Calculations on natalyite (NaVSi2O6) with PBEsol yield a spin moment at the V site of 1.46 μ_B. Calculations on La3LuSe6 (Pnnm) with LDA yield a unit cell dimension a of 14.400 angstrom, a unit-cell parameter b of 17.294 angstrom and a c-axis length of 4.097 angstrom. In the lab, it shows a = 14.62, b = 17.574, c = 4.154 Å (single crystal, 193 K, single-crystal X-ray diffraction, on the paper's own axes). With RPBE, we obtain for B2 caesium chloride a volume per atom of 42.1 Å³ per atom. Measurements on it find a volume of 34.84 Å³/atom (diffraction). Calculations on NaCeP2Se6 (P2_1/c) with BLYP yield a spin moment at the Ce site of 1.01 μ_B. Calculations on Pb3BiV3O12 (Cc) with optB86b-vdW yield a volume per atom of 16.4 Å³ per atom. Calculations on cubic gallium monophosphide with HSEsol yield a low-frequency dielectric constant of 10.9. In the lab, GaP (F-43m) shows a static permittivity of 11.1 (zincblende, 298 K). Calculations on cobalt(II) antimonate (P4_2/mnm) with r2SCAN0 yield an enthalpy of formation of -1.69 eV/atom. Calculations on stibnite-type bismuth sulphide with LAK (remark: without LO-TO splitting) yield a highest phonon wavenumber at q = 0 (without LO–TO splitting) of 306 1/cm.